First-principles data

Within r²SCAN+rVV10, the indium aluminum nitride InAlN₂ (space group R3m) (-1.5% biaxial strain in the (0001) plane) is found to have a hole mass (harmonic mean over directions) of 0.419 m_e.
NaCl-type BaTe (-0.75% uniaxial strain along [110]) was studied in LDA, where its hole mass (harmonic mean over directions) equals 0.333 m_e, its energy relative to the unstrained cell equals 0.264 meV/atom and its uniaxial stress, positive in tension equals -0.279 GPa.
Within PBEsol, the cadmium zinc telluride CdZnTe₂ (space group R3m) is found to have a hole mass (harmonic mean over directions) of 0.158 m_e, a shear modulus (Hill average) of 17.88 GPa, a Young's modulus (Hill average) of 47.35 GPa, an elastic constant C11 of 71.17 GPa and an elastic constant C12 of 31.74 GPa.
Experimentally, SnO2 (P42/mnm) has a shear modulus of 101.7 GPa, a Young's modulus of 263 GPa (298 K), a C11 of 261.7 GPa (single crystal) and a C12 of 177.2 GPa (cassiterite (rutile structure), 298 K). Within PBEsol, rutile SnO₂ (space group P4₂/mnm) is found to have a hole mass (harmonic mean over directions) of 1.415 m_e, a shear modulus (Hill average) of 86.82 GPa, a Young's modulus (Hill average) of 226.1 GPa, an elastic constant C11 of 226.7 GPa and an elastic constant C12 of 162.1 GPa.